Calculated properties

[HSE06 hybrid DFT] ZnCd2Se3 in Cmc21, (110) surface plane, 12.3 Å film: surface energy σ = 0.27 J m⁻²
[HSE06 hybrid DFT] Co3ZrSc2 in P4/mmm, (101) surface plane, 11.8 Å film (remark: doubtful: it includes the strain energy of another functional's geometry): surface energy σ = 2.19 J m⁻²
[rev-vdW-DF2] GaNi2La2 in Cmmm, (110) surface plane, 11.3 Å film (remark: doubtful: it includes the strain energy of another functional's geometry): surface energy σ = 1.32 J m⁻²
[HSEsol] AgKSe in P4/nmm, (100) surface plane, 13.3 Å film (remark: doubtful: it includes the strain energy of another functional's geometry): surface energy σ = 0.37 J m⁻²
[DFT (PBEsol)] AgNbHf in P4/nmm, (001) surface plane, 9.6 Å film: surface energy σ = 3.30 J m⁻²
[HISS] YB in Cmcm, (100) surface plane, 8.8 Å film (remark: doubtful: it includes the strain energy of another functional's geometry): surface energy σ = 1.77 J m⁻²
[optB88-vdW] MoNbTi in P3m1, (11-20) surface plane, 6.7 Å film (remark: doubtful: it includes the strain energy of another functional's geometry): surface energy σ = 2.47 J m⁻²
[HISS] half-Heusler PbPtHf, (110) surface plane, 4.5 Å film (remark: doubtful: it includes the strain energy of another functional's geometry): surface energy σ = 1.55 J m⁻²
[DFT (PBEsol)] Fe2Zr2CSi2 in C2/m, (100) surface, 7.9 Å film: surface energy σ = 3.01 J m⁻²
[HISS] RuHf2Si2 in C2/m, (010) surface plane, 8.0 Å film (remark: doubtful: it includes the strain energy of another functional's geometry): surface energy σ = 2.82 J m⁻²
[HSE06 hybrid DFT] YSeO3F in P21/c, (001) surface plane, 10.6 Å film: surface energy σ = 0.49 J m⁻²
[r²SCAN+D4] In3GaN2As2 in Cm, (010) surface, 9.6 Å film (remark: doubtful: it includes the strain energy of another functional's geometry): surface energy σ = 0.77 J m⁻²
[HISS] ScY2Ge2 in P4/mbm, (100) surface plane, 3.6 Å film (remark: doubtful: it includes the strain energy of another functional's geometry): surface energy σ = 1.64 J m⁻²
[r2SCAN meta-GGA] RhCo in P4mm, (110) surface, 5.5 Å film (remark: doubtful: it includes the strain energy of another functional's geometry): surface energy σ = 2.31 J m⁻²
[DFT (PBEsol)] InRh3 in I4/mmm, (100) surface plane, 7.9 Å film: surface energy σ = 2.09 J m⁻²
[r2SCAN meta-GGA] VW2GeSi5 in I4mm, (110) surface, 4.5 Å film: surface energy σ = 2.15 J m⁻²
[DFT (PBEsol)] Pt, (311) surface plane, 9.5 Å film: surface energy σ = 2.22 J m⁻² [measured: Pt (Fm-3m): mean surface energy 2.49 J/m² (by extrapolating the liquid's surface tension to 0 K)]
[MS-PBEl] Ba3WO6 in C2/m, (010) surface, 12.1 Å film (remark: doubtful: it includes the strain energy of another functional's geometry): surface energy σ = 0.52 J m⁻²
[HSE06 hybrid DFT] Cu4Ni2Sc in I4/mmm, (101) surface plane, 11.2 Å film (remark: doubtful: it includes the strain energy of another functional's geometry): surface energy σ = 1.66 J m⁻²
[SevenNet-0 (machine-learned potential)] TiRu3RhAl3 in P4mm, (110) surface, 10.6 Å film: surface energy σ = 2.04 J m⁻²
[HSE06 hybrid DFT] Ni5Sc4Ca in P4/mmm, (110) surface plane, 6.7 Å film (remark: doubtful: it includes the strain energy of another functional's geometry): surface energy σ = 1.24 J m⁻²
[PET-OMat-S (machine-learned potential)] NiAu2Sb6 in P-31m, (11-20) surface, 6.8 Å film: surface energy σ = 0.45 J m⁻²
[r2SCAN meta-GGA] Ti3Nb2C4 in C2/m, (001) surface, 13.1 Å film: surface energy σ = 2.50 J m⁻²
[WC] Co5NiGa6 in Cmmm, (010) surface, 18.1 Å film (remark: doubtful: it includes the strain energy of another functional's geometry): surface energy σ = 1.56 J m⁻²
[r2SCAN meta-GGA] Sn4Ir in Ccce, (010) surface plane, 17.2 Å film: surface energy σ = 0.66 J m⁻²
[DFT (PBEsol)] MnFeAl2 in Fm-3m, (110) surface, 6.1 Å film: surface energy σ = 2.12 J m⁻²
[r²SCAN+D3(BJ)-ATM] ZnO in R3m, (11-20) surface plane, 6.4 Å film: surface energy σ = 1.28 J m⁻²
[HSEsol] PtIr5 in Cmmm, (100) surface plane, 7.7 Å film (remark: doubtful: it includes the strain energy of another functional's geometry): surface energy σ = 3.48 J m⁻²
[HISS] TaW5Mo in Fmm2, (100) surface, 7.9 Å film (remark: doubtful: it includes the strain energy of another functional's geometry): surface energy σ = 4.45 J m⁻²
[HSE06 hybrid DFT] MoTa3As3P in Cm, (010) surface plane, 6.7 Å film (remark: doubtful: it includes the strain energy of another functional's geometry): surface energy σ = 2.48 J m⁻²
[DFT (PBEsol)] CuAuBa2 in Amm2, (010) surface plane, 6.8 Å film: surface energy σ = 0.63 J m⁻²
[HSE06 hybrid DFT] PdPt8 in I4/mmm, (110) surface plane, 5.9 Å film (remark: doubtful: it includes the strain energy of another functional's geometry): surface energy σ = 1.97 J m⁻²